## trigonal ordered In0.5Ga0.5N (P3m1), Si_In defect (site 2 of 4), 25% Si doping
GGA-PBEsol results
lattice constant a: 3.288 Å
lattice constant c: 21.76 Å
mean distance from the doped site to its 4 nearest neighbours: 1.906 Å
change in volume per atom: -4.975 %

## zinc-blende AlN(110), film thickness 7.7 Å
MACE-MPA-0 (machine-learned potential) results
surface energy: 2.19 J/m²

## rhombohedral MgPbSSe (R3m), Cl_Se defect, 25% Cl doping
PW91 results
remark: doubtful
net spin moment of the cell: 0.234 μB
largest spin moment on one atom: 0.020 μB

## monoclinic WMo2ReS8 (Pm)
GGA-PBEsol results
remark: doubtful
density of states within about 0.4 eV of the Fermi level: 0.317 states/eV per atom

## ordered W0.5Mo0.5Te2, P_Te defect (site 2 of 4) in a sheet, 6.25% P doping
GGA-PBEsol results
density of states within about 0.4 eV of the Fermi level: 0.286 states/eV per atom

## RuNiSi (P-62m), (10-10) surface, 5.8 Å film
r²SCAN results
density of states within about 0.2 eV of the Fermi level: 0.970 states/eV per atom

## rhombohedral ZrTiCSe (R3m), Te_Se defect, 1/7 substitution
GGA-PBEsol results
substitution energy: 1.61 eV

## monoclinic GaAlS3(010) (Cm), film thickness 7.2 Å
GGA-PBEsol results
mean distance to the nearest neighbour: 2.267 Å
distance between the film's outermost nuclei: 6.438 Å
shortest distance between two atoms: 2.197 Å

## CdCl2 (R-3m), sheet, 3 layers
HSE06@PBE results
calculated band gap: 5.01 eV
measured: bulk CdCl2 (R-3m): band gap = 6.4 eV (single crystal, near-normal-incidence reflectance)

## rock-salt CsF(110), film thickness 12.8 Å
GGA-PBEsol results
ionization potential: 5.17 eV

## Pt (Fm-3m), (110) surface, 9.7 Å film
r2SCAN+rVV10 results
density of states within about 0.2 eV of the Fermi level: 1.617 states/eV per atom

## orthorhombic Y2Sc3In2N7 (Imm2), Zr_In defect (site 1 of 2), 1/4 substitution
DFT-LDA results
remark: doubtful: it includes the strain energy of another functional's geometry
substitution energy: -4.57 eV

## BaSrHf2O6 (I-42m), (100) surface, 11.6 Å film
GGA-PBE results
electron affinity: 2.18 eV

## rhombohedral GeTe(11-20), film thickness 10.4 Å
GGA-PBEsol results
ionization potential: 4.78 eV

## Sr8GaHg7 (Cmmm), middle pair
PET-MAD-S 1.6 (machine-learned potential) results
interaction energy of the pair (negative for attraction): -0.002 eV

## trigonal LuYO3 (P3m1), Zr_Lu defect, (0001)-oriented, in-plane biaxial strain of +1%, 1 of 6 sites doped
HSEsol results
calculated widest gap near the Fermi level: 5.222 eV
calculated gap between filled and empty levels: 0.000 eV

## wurtzite AlAs (P63mc), (10-10) surface, 13.9 Å film
PET-OMAD-S (machine-learned potential) results
surface energy: 0.70 J/m²

## trigonal Na2BaMgN2O8 (P-3)
GGA-PBE results
remark: doubtful
hole mass (harmonic mean over directions): 2.359 m_e

## monoclinic ordered Mg0.5Zn0.5O (C2/m)
RPBE+D3 results
calculated smallest direct gap: 2.506 eV
measured: Mg0.5Zn0.5O (alloy, P63mc): band gap = 4.5 eV (film)

## BaSrTi2O6 (Cm)
DFT-LDA results
calculated widest gap near the Fermi level: 2.177 eV
calculated gap between filled and empty levels: 2.177 eV
measured: Ba0.5Sr0.5TiO3 (alloy, Pm-3m): optical gap = 3.96 eV (film)

## Sr2MgH6, (10-10)-oriented slab, thickness: approx. 9 Å, indexing: ordered cell, substitution: Cl for outermost H
GGA-PBE results
calculated band gap: 2.32 eV

## InAl2P3 (Cm), Sn substituting for In, 1 in 6
MACE-MPA-0 (machine-learned potential) results
substitution energy: 0.51 eV

## rhombohedral Sr2F3Cl(11-20) (R3m), film thickness 4.2 Å
PBEsol+D3(BJ) results
ionization potential: 6.43 eV

## monoclinic AgCuAl2 (Cm)
GGA-PBE results
lattice constant a: 9.062 Å
lattice constant b: 3.019 Å
lattice constant c: 4.582 Å
density: 6.077 g/cm³
mean distance to the nearest neighbour: 2.657 Å
β of the conventional cell: 100.6 °

## Co2GaAs (P21), (001) surface, 4.7 Å film
GGA-PBE results
mean distance to the nearest neighbour: 2.353 Å
distance between the film's outermost nuclei: 3.175 Å
shortest distance between two atoms: 2.350 Å

## ordered Hf0.5Zr0.5SnS2Se2, two-dimensional crystal
PET-MAD-S 1.6 (machine-learned potential) results
energy of mixing from HfSnS2Se2 and ZrSnS2Se2 as such sheets: -0.886 meV/atom

## monoclinic SiO2(010) (Cc), film thickness 4.4 Å
HSE06@PBE results
calculated smallest direct gap: 7.274 eV
measured: bulk SiO2 (P42/mnm): optical gap = 8.75 eV (single crystal, 290 K, optical absorption threshold)

## ZnO, Mg_Zn defect, 25% Mg doping
GW (G₀W₀@PBE) results
calculated widest gap near the Fermi level: 2.485 eV
calculated gap between filled and empty levels: 2.485 eV
measured: undoped ZnO (P63mc): band gap = 3.37 eV (powder, 10 K, photoluminescence)

## ScInN2, (11-20) film, about 8 Å thick ({110} on the underlying cubic axes)
HSE results
calculated band gap: 0.91 eV

## hexagonal SiC(10-10) (P63/mmc), film thickness 7.5 Å
MACE-MPA-0 (machine-learned potential) results
surface energy: 1.65 J/m²
measured: SiC (phase not stated): mean surface energy = 2.8 J/m² (ceramic)

## geikielite (MgTiO3) (R-3), P_O defect, 8.33% P doping
WC results
net spin moment of the cell: 1 μB
largest spin moment on one atom: 0.606 μB

## PdSi (P213), As substituting for Si, 1 in 16
r²SCAN results
substitution energy: 0.32 eV